cubic Cu$_4$PdSn (F$\bar{4}$3m) by PET-OMat-S (machine-learned potential) (remark: without LO-TO splitting) -> highest optical phonon frequency at Γ 321 cm^-1
orthorhombic AgAlAu$_2$ (Immm) by PBEsol -> density ρ 13.42 g cm⁻³, mean nearest-neighbor separation 2.714 Å, a 3.808 Å, b-axis lattice constant 4.246 Å, c lattice constant 8.092 Å, Al-site bond length averaged over the 12 nearest neighbours 2.854 Å
RbK2ReO4 (I-4) by HSE06 -> computed E$_{gap}$ 3.47 eV
tetragonal AgNiP (P4/nmm) by PBEsol+DMFT -> maximum dynamically screened moment of a d shell in the paramagnetic state 0.078 μB, maximum short-time (τ = 0) d-shell moment 1.003 μB, quasiparticle mass enhancement 1.180
L12 GaPt$_3$ by RPA@r2SCAN -> formation enthalpy -0.48 eV per atom [measured: formation enthalpy = -165 kJ/mol, or -0.428 eV/atom (powder, direct synthesis calorimetry at 1373 K)]
orthorhombic NbPd$_2$ (Immm) by r2SCAN (remark: without LO-TO splitting) -> highest optical phonon frequency at Γ 196 cm^-1
monoclinic AgCdCl$_2$I (Cm) by PBEsol -> mean interatomic distance between chlorine and its 3 nearest neighbouring atoms 2.642 Å, mean interatomic distance between iodine and its 3 nearest neighbouring atoms 2.844 Å
trigonal Si$_7$Sn (P3m1) by r2SCAN -> a 3.922 Å, c lattice constant 13.04 Å, density ρ 3.014 g cm⁻³, mean nearest-neighbor separation 2.386 Å, minimum distance from Si to its nearest neighbors 2.350 Å, first-shell Si bond distance (max.) 2.595 Å
Mo3Rh2Ni (P-6m2) by PBEsol -> V/N 13.9 Å^3/atom
orthorhombic Al$_3$As$_3$GaP (Amm2), +1.5% biaxial strain in the (001) plane by PET-OMat-S (machine-learned potential) -> E$_{strain}$ 3.461 meV per atom, direction-averaged in-plane stress σ$_{ip}$ (positive for tension) 1.589 GPa
trigonal BeCdSeTe (P3m1) by PBEsol -> wavenumber of the lowest-lying optical phonon at the Brillouin zone centre (negative if imaginary) 21.44 cm^-1
MgZnSSe (Cc) by PBEsol -> direction-averaged optical dielectric constant 5.464, static refractive index n(0) averaged over directions 2.337
Heusler HfPd2Sn (Fm-3m) by SevenNet-l3i5 (machine-learned potential) -> formation enthalpy -0.72 eV per atom
cubic HfMgPtZn (F$\bar{4}$3m) by MACE-MPA-0 (machine-learned potential) -> shear modulus (VRH average) 53.25 GPa, polycrystalline Young's modulus (Hill) 139.7 GPa, elastic stiffness c11 166.9 GPa, elastic stiffness c12 102.1 GPa, elastic stiffness c44 74.28 GPa, Voigt-Reuss-Hill Poisson ratio ν$_{VRH}$ 0.312
hexagonal InKO$_2$ (P6$_3$/mmc), +2% biaxial strain in the (11-20) plane by N12 (remark: without LO-TO splitting) -> highest optical phonon frequency at Γ 493 cm^-1
tetragonal O$_2$Zr by PBEsol -> static dielectric constant 51.7 [measured: static permittivity = 26 (tetragonal, ceramic, 298 K, at 100 kHz)]